First-principles data

| Compound | Space group | System | Method | Remark | Result | experimental value |
|---|---|---|---|---|---|---|
| MgHgZn3S5 | Imm2 | in the MgHgZn3Se5 lattice | WC | - | hole mass (harmonic mean over directions) 0.410 m_e | - |
| Sn3Te4 | R-3m | - | DFT (LDA) | - | volume 30.9 Å³/atom | - |
| ZrRu3Ge2Si2 | Pm | - | DFT-PBEsol | - | volume 14.6 Å³/atom | - |
| Hf2MnSe4 | C2/m | - | SevenNet-l3i5 (machine-learned potential) | - | bulk modulus 63 GPa | - |
| CaV4O10 | Pmm2 | collinear AFM, moments changing sign from one (100) plane to the next | vdW-DF2 | - | density of states within about 0.4 eV of the Fermi level 0.228 states/eV per atom; spin polarisation near the Fermi level 25.41 %; largest spin moment on one atom 0.695 μB | - |
| L10 FeNi | P4/mmm | at 8 GPa | DFT-PBEsol | - | net magnetic moment 1.52 μB/atom | Fe0.5Ni0.5 (alloy, Fm-3m) at ambient pressure: saturation moment per atom 1.69 μB (experimental value quoted from Swartzendruber et al.) |
| Ti2Sn3S5Se5 | Cm | (001)-plane biaxial strain: +4.5%, cell clamped out of plane | r2SCAN+D3(BJ) | - | energy relative to the unstrained cell 40.16 meV/atom; mean in-plane stress, positive in tension 5.682 GPa | - |
| C7H5Br2NO2 | P-1 | +1% uniaxial strain along [010] | HSE06+D3(BJ) | doubtful | mean electron effective mass 5.27 m_e | - |
| Y2CoMnCSi2 | Cm | -3% axial strain along [001] at fixed cross-section | AM05 | - | density of states within about 0.2 eV of the Fermi level 0.409 states/eV per atom | - |
| MgZrRuRh | P-43m | - | BEEF-vdW | doubtful: it includes the strain energy of another functional's geometry | formation energy -0.58 eV/atom | - |
| MgMoN2 | R-3m | - | DFT-PBEsol | - | elastic Debye temperature 761.6 K | - |
| Zn2In2As2SeS | Pm | - | DFT (r2SCAN) | - | median energy of the optical transitions 4.697 eV | - |